Calculated properties

DFT-r2SCAN run on LiMnN in P4/nmm finished: largest site-resolved magnetic moment = 3.37 μB, saturation magnetization = 0.00 T, lowest energy among non-FM spin configurations, referenced to FM = -733 meV per magnetic atom
r2SCAN+U run on Li₂UF₆ in P321 finished: largest site-resolved magnetic moment = 1.68 μB, saturation magnetization = 0.00 T, lowest energy among non-FM spin configurations, referenced to FM = -2 meV per magnetic atom
DFT-r2SCAN run on NaIrO3 in R-3c (remark: the magnetic order is undecided) finished: largest site-resolved magnetic moment = 0.48 μB, saturation magnetization = 0.00 T, Fermi-level spin polarization magnitude = 0.0 %
DFT-r2SCAN run on kappa-Co3AlC in Pm-3m finished: largest site-resolved magnetic moment = 0.99 μB, saturation magnetization = 0.65 T, Fermi-level spin polarization magnitude = 5 %, lowest energy among non-FM spin configurations, referenced to FM = 19.2 meV per magnetic atom
r2SCAN+U run on InCrO3 in R3c finished: largest site-resolved magnetic moment = 2.46 μB, saturation magnetization = 0.63 T, lowest energy among non-FM spin configurations, referenced to FM = 1 meV per magnetic atom [measured: InCrO3 (Pnma): ordered moment = 2.5 μB (for Cr, 1.5 K, neutron powder diffraction)]
DFT-r2SCAN run on GdMnOsH6 in F-43m finished: largest site-resolved magnetic moment = 6.99 μB, saturation magnetization = 0.42 T, Fermi-level spin polarization magnitude = 98 %, lowest energy among non-FM spin configurations, referenced to FM = -51 meV per magnetic atom
DFT-r2SCAN run on Cr₂SnS₄ in P2/m finished: largest site-resolved magnetic moment = 2.87 μB, saturation magnetization = 0.49 T, Fermi-level spin polarization magnitude = 73 %, lowest energy among non-FM spin configurations, referenced to FM = 9 meV per magnetic atom
DFT-r2SCAN run on TlFeSe₂ in C2/m finished: largest site-resolved magnetic moment = 3.28 μB, saturation magnetization = 0.00 T, lowest energy among non-FM spin configurations, referenced to FM = -515 meV per magnetic atom [measured: ordered moment = 2.1 μB (for Fe, moment perpendicular to chain)]
DFT-r2SCAN run on ScZrH₃ in P4/nmm finished: largest site-resolved magnetic moment = 0.04 μB, saturation magnetization = 0.05 T, Fermi-level spin polarization magnitude = 25 %
r2SCAN+rVV10 run on CsTi2OTe2 in P4/mmm finished: largest site-resolved magnetic moment = 0.65 μB, saturation magnetization = 0.00 T, Fermi-level spin polarization magnitude = 0.0 %, lowest energy among non-FM spin configurations, referenced to FM = -43 meV per magnetic atom
r2SCAN+rVV10 run on La₂P in R3̄m finished: largest site-resolved magnetic moment = 0.05 μB, saturation magnetization = 0.06 T, Fermi-level spin polarization magnitude = 4 %
DFT-r2SCAN run on La₄UReRu in Cc (remark: the magnetic order is undecided) finished: largest site-resolved magnetic moment = 0.98 μB, saturation magnetization = 0.00 T, Fermi-level spin polarization magnitude = 0.0 %, lowest energy among non-FM spin configurations, referenced to FM = -1.2 meV per magnetic atom
DFT-r2SCAN run on CoNiBeSi in P4/nmm finished: largest site-resolved magnetic moment = 0.71 μB, saturation magnetization = 0.22 T, Fermi-level spin polarization magnitude = 27 %, lowest energy among non-FM spin configurations, referenced to FM = 27 meV per magnetic atom
r2SCAN+rVV10 run on La₂Os₂I in P6₃/mmc finished: largest site-resolved magnetic moment = 0.02 μB, saturation magnetization = 0.01 T, Fermi-level spin polarization magnitude = 2 %
r2SCAN+rVV10 run on YCr₂Ga in Fm3̄m finished: largest site-resolved magnetic moment = 3.80 μB, saturation magnetization = 0.00 T, lowest energy among non-FM spin configurations, referenced to FM = -740 meV per magnetic atom
DFT-r2SCAN run on V₈Al₃B₆ in Cmmm finished: largest site-resolved magnetic moment = 2.19 μB, saturation magnetization = 0.00 T, Fermi-level spin polarization magnitude = 0.0 %, lowest energy among non-FM spin configurations, referenced to FM = -147 meV per magnetic atom